First-principles data

AgCuSb (P4/nmm)
functional: GGA-PBEsol
atomic volume: 18.2 Å³ per atom

Ni2RhLu3 (P4/mmm)
functional: MACE-MPA-0 (machine-learned potential)
atomic volume: 18.4 Å³ per atom

1T-TaTe2 (P-3m1)
functional: r2SCAN+D3(BJ)
atomic volume: 27.2 Å³ per atom
experiment: TaTe2 (C2/m): volume = 26.32 Å³/atom (diffraction)

B19 IrW
functional: GGA-PBEsol
atomic volume: 14.7 Å³ per atom
experiment: volume = 14.78 Å³/atom (diffraction)

NiPd2Ge4 (R-3m)
functional: MACE-MPA-0 (machine-learned potential)
atomic volume: 16.7 Å³ per atom

antiperovskite InSc3N (Pm-3m)
functional: AM05
atomic volume: 17.4 Å³ per atom
experiment: volume = 17.60 Å³/atom (diffraction)

Sn4SrSe2S3 (Imm2)
functional: GGA-PBEsol
atomic volume: 25.5 Å³ per atom

indium(III) telluride (I41md)
functional: WC
atomic volume: 40.5 Å³ per atom
experiment: In2Te3 (F-43m): volume = 35.18 Å³/atom (diffraction)

HgZnS2 (R3m)
functional: SCAN+rVV10
atomic volume: 22.1 Å³ per atom

NiPtRu2 (P4mm)
functional: MACE-MPA-0 (machine-learned potential)
atomic volume: 13.7 Å³ per atom

Nb3Se2Te4 (P3m1), external pressure of 4 GPa
functional: DFT-LDA
atomic volume: 22.3 Å³ per atom

Fe6Ga3Al2V (Immm)
functional: r2SCAN meta-GGA
remark: doubtful: it relaxed to a cell whose proportions differ from the given one's by over 8%
atomic volume: 12.7 Å³ per atom

Sn4Cu2Ni (C2/m), -1% axial strain in the [001] direction
functional: DFT-LDA
atomic volume: 18.0 Å³ per atom

AuTi2H2 (I4/mmm)
functional: r2SCAN+rVV10
atomic volume: 10.8 Å³ per atom

bismuth oxytelluride (I4/mmm), -0.8% (110) biaxial strain
functional: MACE-MPA-0 (machine-learned potential)
atomic volume: 20.4 Å³ per atom

copper(I) tetracyanoborate (P-43m), -2.4% (001) biaxial strain
functional: PET-MAD-S 1.6 (machine-learned potential)
atomic volume: 15.5 Å³ per atom

Ba2GeO4 (Pnma)
functional: rigid-ion Morse (force field)
atomic volume: 17.5 Å³ per atom

chalcopyrite CuBSe2
functional: r2SCAN meta-GGA
atomic volume: 16.9 Å³ per atom

fergusonite lutetium niobate, -1% (001) biaxial strain
functional: GGA-PBEsol
atomic volume: 11.6 Å³ per atom

aluminum monoxycarbide (R-3m), +3% (11-20) biaxial strain
functional: GGA-PBEsol
atomic volume: 10.4 Å³ per atom

RhB (P-6m2)
functional: r2SCAN meta-GGA
atomic volume: 10.4 Å³ per atom

Pb4MgTeS3Se (Cm)
functional: PET-OMAD-S (machine-learned potential)
atomic volume: 26.2 Å³ per atom

Ti3S5Te (P31m)
functional: DFT-LDA
atomic volume: 18.8 Å³ per atom

Al2PtMo (P4/mmm)
functional: HSE06 hybrid DFT
atomic volume: 14.6 Å³ per atom

Ge3Si (P3m1), -2% (0001) biaxial strain
functional: AM05
atomic volume: 21.6 Å³ per atom

IrRh2 (I4/mmm)
functional: TM
atomic volume: 13.8 Å³ per atom

InNiRuSc (F-43m)
functional: GGA-PBEsol
atomic volume: 15.5 Å³ per atom

Cu2HgTiTe4 (I-42m)
functional: DFT-LDA
atomic volume: 27.7 Å³ per atom

InNaCs2H6 (Fm-3m)
functional: r2SCAN+D3(BJ)
atomic volume: 16.9 Å³ per atom

1T-ZrS2 (P-3m1)
functional: rev-vdW-DF2
atomic volume: 22.4 Å³ per atom

CaCdAl4 (F-43m)
functional: r2SCAN meta-GGA
atomic volume: 20.3 Å³ per atom

AgPt4 (C2/m)
functional: optPBE-vdW
atomic volume: 16.2 Å³ per atom